First-principles data

Crystal & Space group & Case & Method & Remark & Calculated band-gap energy [eV] & lab value \\
\hline
tetragonal Tl2VO4(AsO4) & I-4 & - & HSE & - & 2.75 & - \\
trigonal cadmium metaarsenate & P-31m & - & G0W0 with spin-orbit coupling & - & 4.86 & - \\
LiZnGaAs2 & I212121 & - & r²SCAN+rVV10 & - & 0.96 & - \\
hexagonal NaLiO & P63/mmc & - & HSE & - & 4.83 & - \\
monoclinic Zn24Se6S17 & Pm & - & G0W0 with spin-orbit coupling & - & 3.03 & - \\
SrCaBe(SO4)F4 & I-4m2 & - & r²SCAN+rVV10 & - & 6.98 & - \\
rhombohedral BiSb3Te6 & R3m & - & HSE & - & 0.55 & BiSb3Te6 (alloy, R-3m): band gap = 0.17 eV (FTIR absorption edge) \\
orthorhombic magnesium selenide & Cmc21 & - & HSE & - & 2.99 & MgSe (zincblende, F-43m): band gap = 4.0 eV \\
hexagonal CsLi3Ba4Sb3 & P-6m2 & - & r²SCAN+rVV10 & - & 0.00 & - \\
monoclinic LiAlGeSiN4 & Pc & - & r²SCAN & - & 4.41 & - \\
trigonal Ca2MgSn3Te6 & P-3m1 & - & HSE06+D3 & - & 0.93 & - \\
monoclinic V2O3(SO4)2 & C2 & - & HSE & - & 2.54 & - \\
GeSi15C16 & Pm & - & HSE & - & 2.98 & - \\
orthorhombic Tb2Te2Se & Pnma & - & HSE & 4f levels left out & 0.82 & - \\
Cu5GaSi2Se8 & P1 & - & r²SCANh & - & 0.76 & - \\
cubic Pd3AlTaSe4 & P-43m & - & HSE & - & 0.45 & - \\
orthorhombic Cs2Mg3Te4 & Ibam & - & HSE & - & 3.40 & - \\
monoclinic NaLiMgSiTe4 & Pc & start: r²SCAN & GW (G0W0@r²SCAN) & - & 3.39 & - \\
orthorhombic WMoO6 & Pmn21 & - & DD-RSH-CAM with spin-orbit coupling & - & 3.51 & - \\
YCu3Al4O12 & Im-3 & - & r²SCAN & - & 1.54 & - \\
rhombohedral Ca15MgIn31AlO64 & R3m & - & HSE & - & 3.46 & - \\
orthorhombic BaSrCdTe3 & Pnma & - & HSE & - & 2.33 & - \\
tetragonal Fe4BP2 & I4/mcm & - & r²SCAN & - & 0.00 & - \\
rhombohedral SrHgS2 & R-3m & - & HSE & - & 3.17 & - \\
hexagonal Ba5Ta4O15 & P63mc & - & HSE & - & 4.44 & Ba5Ta4O15 (P-3m1): band gap = 3.98 eV (powder, UV-vis diffuse reflectance) \\
orthorhombic Cd2TeSe & Cmmm & - & HSE & - & 1.52 & - \\
tetragonal KTlInAlTe4 & P4/nbm & - & HSE & - & 1.40 & - \\
KSiAsTe & Pca21 & - & r²SCAN & - & 1.72 & - \\
HfNb2C2 & Immm & - & r²SCAN & - & 0.00 & - \\
rhombohedral NaAgF2 & R-3m & - & HSE & - & 3.39 & - \\
monoclinic Hf4As8O27 & P21 & - & r²SCAN & - & 3.61 & - \\
hexagonal Cu3Ti4TaO12 & P63/mcm & - & HSE & - & 2.40 & - \\